First-principles data

In experiments on MgSe (Fm-3m), the bulk modulus is 62.8 GPa (powder, energy-dispersive X-ray diffraction under pressure). PET-OMAD-S (machine-learned potential) predicts that B3 magnesium selenide (at 0.5 GPa) has a B_0 of 47 GPa.

rVV10 gives β-GaSe [P63/mmc] (+0.75% uniaxial strain along [1-100]) a lowest ω_opt(Γ) (< 0 if imaginary) of 17.38 cm-1.

DFT-HSE06 gives La₂PtSe (lanthanum platinum selenide) [R-3m] a lowest ω_opt(Γ) (< 0 if imaginary) of 66.96 cm-1.

Measurements on unstrained GeO2 (rutile-type, P42/mnm) find a highest zone-centre phonon of 873 cm⁻¹ (300 K, micro-Raman spectroscopy). DFT-PBEsol gives GeO₂ (germanium dioxide) [Ima2] (+1% uniaxial strain along [100]) (remark: without LO-TO splitting) a highest Γ-point phonon frequency of 955 cm-1.

Experimentally, unstrained SiC (F-43m) has a volume of 10.35 Å³/atom (diffraction). WC predicts that β-silicon carbide (+0.5% biaxial strain in the (111) plane) has an atomic volume of 10.4 A^3/atom.

rev-vdW-DF2 predicts that LaAgPb intermetallic [P6₃mc] has an E_form of -0.47 eV per atom.

DFT-PBEsol predicts that Sc₄InN₅ (scandium indium nitride) [Immm] (remark: doubtful) has a lowest ω_opt(Γ) (< 0 if imaginary) of 119.1 cm-1, an average ε_∞ of 10.42, a Gruneisen gamma at 300 K of 1.843 and an orientationally averaged refractive index in the long-wavelength limit of 3.228.

HISS predicts that Cu₄S₃Se₃Zr₂ [Cm] has a harmonic mean of the directional hole effective masses of 0.803 m0 and a largest normal-mode wavenumber at the simulation cell's Brillouin-zone center of 384.7 cm-1.

PET-MAD-S 1.6 (machine-learned potential) gives WZnAl₂ intermetallic [I-4m2] (at 5 GPa) (remark: without LO-TO splitting) a highest Γ-point phonon frequency of 375 cm-1.

DFT-HSE06 predicts that LaSc₃S₄ (lanthanum scandium sulfide) [Pm-3m] has an atomic volume of 19.9 A^3/atom.

DFT-r2SCAN gives CaPdF₆ (calcium palladium fluoride) [Fm-3m] (+3% biaxial strain in the (111) plane, other dimensions held) an E_strained − E_unstrained of 11.71 meV/atom and an average in-plane stress (tensile positive) of 3.273 GPa.

DFT-r2SCAN gives Bi₂O₈Sb₄Se [P-1] an atomic volume of 19.5 A^3/atom.

PET-OMat-S (machine-learned potential) gives AuP₂Si [P-4m2] an elastic constant C44 of 50.24 GPa, a Voigt-Reuss-Hill Poisson ratio ν_VRH of 0.333, an isotropic aggregate V_P of 4.799 km/s, a transverse acoustic velocity v_T in polycrystalline form of 2.403 km/s and a Debye temperature derived from elastic moduli of 296.1 K.

DFT-r2SCAN gives Re₃Al₂Si₄ (rhenium aluminum silicide) [C2] an atomic volume of 13.3 A^3/atom.

MACE-MPA-0 (machine-learned potential) gives HfRuFeSi (hafnium ruthenium iron silicide) [Imm2] a largest normal-mode wavenumber at the simulation cell's Brillouin-zone center of 283.4 cm-1.

DFT-HSE06 gives YRuAl intermetallic [P-6m2] an average DOS within approximately ±0.2 eV of the Fermi level of 0.504 states/eV per atom and an average Fermi velocity of 6.006 10⁵ m/s.

PET-OMat-S (machine-learned potential) predicts that In₂S (indium(I) sulfide) [Cmcm] has an E_form of -0.30 eV per atom.

DFT-HSE06 gives In4Se5S [Pm] a calculated E_g (direct) of 1.644 eV.

B3LYP gives LiNaO₄Te [I-4] (+2.4% uniaxial strain along [110], other dimensions held) a calculated bandgap energy of 4.85 eV.

SCAN+rVV10 gives Eu2O2Se [P-3m1] an average DOS within approximately ±0.2 eV of the Fermi level of 0.889 states/eV per atom, a near-E_F spin polarization of 96.39 % and a largest atomic spin magnetic moment of 6.125 μ_B.

DFT-PBEsol gives Co₂Ni₄AlGe₅ (cobalt nickel aluminum germanide) [I4/mmm] an elastic constant C13 of 148.7 GPa, an elastic constant C33 of 189.2 GPa, an elastic constant C44 of 36.43 GPa, a largest atomic spin magnetic moment of 0.445 μ_B, a Voigt-Reuss-Hill Poisson ratio ν_VRH of 0.423 and an isotropic aggregate V_P of 4.850 km/s.

DFT (LDA) gives CdZn2S2Te [P3m1] a B_0 of 65 GPa.

DFT-PBEsol predicts that Au₄Rb₄SSe₃ [Imm2] has a harmonic mean of the directional hole effective masses of 0.767 m0, a largest normal-mode wavenumber at the simulation cell's Brillouin-zone center of 328.7 cm-1 and a mixing enthalpy with respect to Cmcm RbAuS and Cmcm RbAuSe of 1.050 meV/atom.

SevenNet-0 (machine-learned potential) gives YAgAl intermetallic [P-62m] a Hill shear modulus of 17.43 GPa, a polycrystalline Young's modulus (Hill) of 48.40 GPa, an elastic constant C11 of 93.12 GPa, an elastic constant C12 of 56.17 GPa, an elastic constant C13 of 64.20 GPa and an elastic constant C33 of 96.12 GPa.

PET-OMat-S (machine-learned potential) gives Ru₂CuPtO₈ (ruthenium copper platinum oxide) [Immm] (remark: without LO-TO splitting) a highest Γ-point phonon frequency of 700 cm-1.

DFT-r2SCAN predicts that Ru5Cu [P-62m] (on the lattice of Ru5Pt) has an average DOS within approximately ±0.2 eV of the Fermi level of 0.890 states/eV per atom, a direction-averaged Drude plasma frequency of 4.175 eV, a basal-plane Drude plasma energy ħω_p of 4.073 eV, an intraband plasma frequency ω_p (E ∥ c) of 4.370 eV, a ρ × λ (directional average) of 10.37 10⁻¹⁶ Ω m² and a basal-plane ρλ of 11.01 10⁻¹⁶ Ω m².

PET-OMAD-S (machine-learned potential) gives Ga₄InAs₅ (gallium indium arsenide) [I-4m2] (remark: without LO-TO splitting) a highest Γ-point phonon frequency of 263 cm-1.

DFT-r2SCAN gives CdHfO3 [Cmcm] an atomic volume of 12.3 A^3/atom.

DFT-PBEsol gives HfTaGa intermetallic [Fmmm] an atomic volume of 17.6 A^3/atom.

DFT-r2SCAN predicts that Pd₄Cu intermetallic [I4/mmm] has a ρ_calc of 11.39 g cm⁻³, an average nearest-neighbor distance of 2.664 Å, a cell parameter a of 2.745 Å, a lattice constant c of 18.93 Å and an average of the 12 shortest interatomic distances from the Pd site of 2.741 Å.

DFT (LDA) predicts that CdZnSe₂ (cadmium zinc selenide) [P-4m2] (+2% biaxial strain in the (001) plane) has an E_strained − E_unstrained of 3.679 meV/atom and an average in-plane stress (tensile positive) of 1.196 GPa.

PET-OMat-S (machine-learned potential) gives ZrSnS4 [I-4] (remark: without LO-TO splitting) a highest Γ-point phonon frequency of 367 cm-1.